First-principles data

We ran DFT (PBE) on BaCo2CN [Fmmm] (-3% biaxial strain in the (001) plane) and found that its density of states within about 0.2 eV of the Fermi energy is 0.540 states/eV per atom, its strain energy per atom is 43.87 meV atom⁻¹ and its average in-plane stress (tensile positive) is -14.25 GPa.
When K3CuMnO4 [Cmcm] is calculated with PBE+U, the cell length a is 6.279 angstrom, the cell parameter along the b axis is 9.296 angstrom and the unit cell dimension c is 11.06 angstrom.
When L12 Fe$_{3}$Pt [Pm$\bar{3}$m, #221] ((001) biaxial strain, ε = -1%) is calculated with r2SCAN meta-GGA (remark: without LO-TO splitting), the highest optical phonon frequency at Γ is 277 cm-1.
We ran r2SCAN meta-GGA on NbSi$_{6}$Ta$_{2}$ [C222, #21] ((001) biaxial strain, ε = +2%) and found that its density of states within about 0.2 eV of the Fermi energy is 0.304 states/eV per atom, its strain energy per atom is 14.24 meV atom⁻¹ and its average in-plane stress (tensile positive) is 7.683 GPa.
When O$_{6}$PbSr$_{2}$Ti [I4/m, #87] is calculated with DFT (PBE) (remark: doubtful), the hole conductivity effective mass (directional harmonic mean) is 2.306 m₀.
We ran PW91 on cubic KNbO$_{3}$ and found that its calculated E$_{g}$^dir is 2.240 eV.
We ran SevenNet-0 (machine-learned potential) on CdSnSi2O7 [C2] and found that its lowest ω$_{opt}$(Γ) (< 0 if imaginary) is 42.33 cm-1.
When N$_{2}$OSi$_{2}$ [Cmc2$_{1}$, #36] (at a pressure of 8 GPa) is calculated with PET-OMAD-S (machine-learned potential), the mean atomic volume is 11.1 Å3/atom. Experimentally, N2OSi2 (Cmc21) at ambient pressure has a volume of 11.81 Å³/atom (diffraction).
We ran rev-vdW-DF2 on Ge$_{3}$Se$_{2}$SnTe$_{2}$ [Pm, #6] and found that its ΔE$_{f}$ is -0.20 eV/atom.
We ran HSE06@PBE on In3Al5P8 [P3m1] and found that its calculated band gap E$_{g}$ is 1.94 eV.
When Ga$_{2}$NbNi$_{9}$ [P4/mmm, #123] ((001) biaxial strain, ε = -2%) is calculated with WC (remark: doubtful: the average over energy may be far from the value at the Fermi level itself, and can even change the other way), the density of states within about 0.4 eV of the Fermi energy is 0.532 states/eV per atom.
When Bi$_{2}$Sb$_{2}$Se$_{3}$Te$_{3}$ [R3m, #160] (-3% (0001) biaxial strain, out-of-plane dimension fixed) is calculated with PBE+D4, the strain energy per atom is 19.92 meV atom⁻¹ and the average in-plane stress (tensile positive) is -3.806 GPa.
We ran DFT (PBE) on B2 LiMg [Pm-3m] and found that its elastic modulus C$_{44}$ is 28.81 GPa, its ν$_{VRH}$ is 0.237, its polycrystalline P-wave velocity is 6.124 km/s, its transverse elastic wave velocity in the polycrystal is 3.597 km/s and its Debye temperature Θ$_{D}$ from the average sound velocity is 436.6 K.
When WC-type NbN [P-6m2] is calculated with DFT-LDA (remark: doubtful: it includes the strain energy of another functional's geometry), the ΔE$_{f}$ is -1.57 eV/atom. Measurements on NbN (phase not stated) find a formation enthalpy of -246.86 kJ/mol (298 K).
We ran DFT-LDA on CdPb$_{3}$S$_{4}$ [R$\bar{3}$m, #166] ((0001) biaxial strain, ε = +3%) and found that its strain energy per atom is 12.29 meV atom⁻¹ and its average in-plane stress (tensile positive) is 2.757 GPa.
When Ge$_{4}$N$_{8}$SiSn [R3m, #160] (+1% (0001) biaxial strain, out-of-plane dimension fixed) is calculated with DFT (PBEsol) (remark: doubtful), the electron effective mass m* is 0.56 m₀.
When NbReTe$_{4}$ [P$\bar{6}$m2, #187] (at a pressure of 4 GPa) is calculated with DFT-LDA, the density of states within about 0.2 eV of the Fermi energy is 0.808 states/eV per atom.
We ran PET-OMat-S+D3(BJ) (machine-learned potential) on ZnSnS3 [P3m1] (started as P3m1) and found that its G$_{Hill}$ is 16.19 GPa, its Young's modulus E in the Hill approximation is 39.55 GPa, its elastic modulus C$_{11}$ is 82.12 GPa, its elastic modulus C$_{12}$ is 5.61 GPa, its elastic modulus C$_{13}$ is 5.69 GPa and its elastic modulus C$_{33}$ is 33.12 GPa.
When Ge$_{2}$HfS$_{8}$Zr [P422, #89] is calculated with PET-MAD-S 1.6 (machine-learned potential), the lowest ω$_{opt}$(Γ) (< 0 if imaginary) is 86.91 cm-1.
When AlMo$_{2}$W [P2/m, #10] (+1.6% (100) biaxial strain, out-of-plane dimension fixed) is calculated with DFT (PBEsol), the density of states within about 0.2 eV of the Fermi energy is 0.703 states/eV per atom, the ⟨v$_{F}$⟩ is 4.038 10⁵ m/s, the strain energy per atom is 12.70 meV atom⁻¹ and the average in-plane stress (tensile positive) is 8.376 GPa.
When GeN$_{8}$Si$_{2}$Sn$_{3}$ [Pm, #6] ((001) biaxial strain, ε = +1.5%) is calculated with SevenNet-0 (machine-learned potential), the strain energy per atom is 3.320 meV atom⁻¹ and the average in-plane stress (tensile positive) is 2.555 GPa.
When K2Mn2O3 [P21/c] (-0.75% biaxial strain in the (100) plane) is calculated with DFT-LDA, the net magnetization is 1.43 Bohr magnetons per atom.
We ran DFT (PBE) on MnPS$_{3}$ [C2/m, #12] ((001) biaxial strain, ε = +1.6%) and found that its net magnetization is 0.00 Bohr magnetons per atom.
When rocksalt PbS [Fm$\bar{3}$m, #225] is calculated with GW (G0W0 from PBE), the calculated E$_{g}$^dir is 0.492 eV. When PbS (Fm-3m) is measured, the smallest direct gap is 0.41 eV (rocksalt, 300 K, direct).
When O$_{5}$SiW [Pm, #6] ((001) biaxial strain, ε = +1.5%) is calculated with DFT (PBE) (remark: doubtful), the electron effective mass m* is 1.68 m₀.
We ran DFT (PBEsol) on CGe$_{3}$Si$_{3}$ [Cm, #8] (ε = +2% along [001], all other strain components zero) and found that its density of states within about 0.4 eV of the Fermi energy is 0.082 states/eV per atom.
We ran DFT (PBEsol) on GePt$_{2}$Si [Pmn2$_{1}$, #31] (+2% (010) biaxial strain, out-of-plane dimension fixed) and found that its calculated band gap E$_{g}$ is 0.00 eV.
We ran DFT (PBE) on GeIn$_{2}$S$_{2}$Te$_{2}$ [Imm2, #44] and found that its crystallographic density D$_{x}$ is 4.945 g/cm3, its mean nearest-neighbour (NN) spacing is 2.644 angstrom, its cell length a is 5.265 angstrom, its cell parameter along the b axis is 5.750 angstrom, its unit cell dimension c is 13.79 angstrom and its mean first-shell distance at the In site is 2.883 angstrom.
When CoFe$_{2}$Rh [Cmmm, #65] is calculated with r2SCAN meta-GGA, the calculated band gap E$_{g}$ is 0.00 eV.
We ran SCAN on CN$_{3}$Ta$_{2}$W$_{2}$ [Imm2, #44] (+1.2% strain applied along the [100] axis) and found that its density of states within about 0.2 eV of the Fermi energy is 0.236 states/eV per atom.
When LaCo4In4 [P63/mmc] is calculated with DFT (PBE), the maximum local spin moment is 0.000 μ_B.
We ran DFT (PBEsol) on O$_{10}$Ta$_{3}$V [Pm, #6] (at a pressure of 15 GPa) and found that its calculated band gap E$_{g}$ is 1.65 eV.